CuGe₂N₃ (space group Cmc2₁), -2.4% (001) biaxial strain by GGA-PBE -> d_max from Cu to its first coordination shell 2.124 Å, (001) out-of-plane strain 1.386 %
hcp Cd (space group P6₃/mmc), -4.5% (101̄0) biaxial strain by r²SCAN (remark: doubtful) -> minimum optical phonon frequency ω_min at the Γ point (imaginary modes negative) 20.62 cm-1
MgSnS2 (space group P4/mmm), on the lattice of MgSnSe2 by MACE-MPA-0 (machine-learned potential) -> C44 20.96 GPa, isotropic Poisson ratio (VRH) 0.276, longitudinal sound velocity vl (polycrystalline) 4.102 km/s, aggregate shear-wave velocity VS 2.280 km/s, Debye temperature from elastic constants 259.6 K
Ag3Cu2AuSn2 (space group R3m) by MACE-MPA-0 (machine-learned potential) -> average volume per atom 17.9 Å³/atom
PbPS3, sheet, on the lattice of SnPS3 by HSE06@PBE -> IP 6.62 eV
Li₄SrSe₂I₂ (space group P4/mmm) by GGA-PBEsol -> Debye temperature from elastic constants 191.9 K
Fe₄RhCo₃ (space group P4/mmm), under 9 GPa by optB86b-vdW -> magnetic moment 2.13 μB/atom
TiO₂ (space group Fd3̄m) by HSEsol -> calculated band gap Eg 4.71 eV [expt.: TiO2 (anatase, I41/amd): band gap = 3.23 eV]
SnPbSSe, two-dimensional crystal, biaxially strained in plane by -0.75% by GLLB-SC -> harmonic mean of the directional hole effective masses 0.198 m0
BiTaTe4 (space group Pmn21), -0.8% biaxial strain in the (001) plane by PBE+D3(BJ) -> average volume per atom 30.2 Å³/atom
CuInF₂Cl₂ (space group P4mm) by LDA -> density of states N(E) averaged over approximately EF ± 0.2 eV 0.213 states/eV per atom
CsInS₃ (space group P2₁/c) by GGA-PBEsol -> harmonic mean of the directional hole effective masses 1.859 m0
K₂TaVO₆ (space group Fm3̄m) by GGA-PBEsol -> calculated lowest direct band-gap energy E_dir 0.693 eV
TiPt₂S₂Se₄, two-dimensional crystal, uniaxial strain of +2% parallel to the shortest primitive vector by GGA-PBEsol (remark: doubtful) -> E_vac − E_CBM 4.95 eV
fluorite-type CoSi₂ (space group Fm3̄m) by PET-MAD-S 1.6 (machine-learned potential) -> GH 62.19 GPa, Young's modulus (Voigt–Reuss–Hill average) 165.7 GPa, C11 219.8 GPa, C12 137.4 GPa, C44 81.97 GPa [expt.: Young's modulus = 160 GPa, C11 = 225 GPa (single crystal, 298 K, ultrasonic), C12 = 138 GPa (single crystal, 298 K, ultrasonic), C44 = 84 GPa (single crystal, 298 K, ultrasonic)]
ordered Zr₀.₅Ti₀.₅N (space group C2/m), R3̄m-ordered by LDA -> density of states N(E) averaged over approximately EF ± 0.4 eV 0.364 states/eV per atom, energy relative to the ordered C2/m structure -3.225 meV per atom
Li₈S₃O (space group Pm3̄m) by RPBE -> average volume per atom 14.1 Å³/atom
InB₃N₄ (space group Imm2) by rVV10 -> average volume per atom 11.7 Å³/atom
MgHfTiO₅ (space group Amm2), -3% (100) biaxial strain by GGA-PBE -> calculated band gap Eg 3.16 eV
CoGe (space group F4̄3m) by PW91 -> density of states N(E) averaged over approximately EF ± 0.2 eV 0.609 states/eV per atom
BiFeTa₂O₈ (space group Cm), +1% axial strain in the [010] direction by GGA-PBEsol -> average volume per atom 12.7 Å³/atom
InGaSSe (space group Pm), +1.5% uniaxial strain along [100], other dimensions held by LDA -> harmonic mean of the directional hole effective masses 0.141 m0
NiSi₂ (space group I4/mcm) by GGA-PBE -> density of states N(E) averaged over approximately EF ± 0.2 eV 0.301 states/eV per atom
low quartz (SiO₂), (0001) biaxial strain, ε∥ = -3%, ε⊥ = 0 by revPBE (remark: without LO-TO splitting) -> top zone-centre optical mode 1094 cm-1 [expt.: unstrained SiO2 (P3221): highest zone-centre phonon = 1157 cm⁻¹ (1.5 K, infrared reflectivity fit)]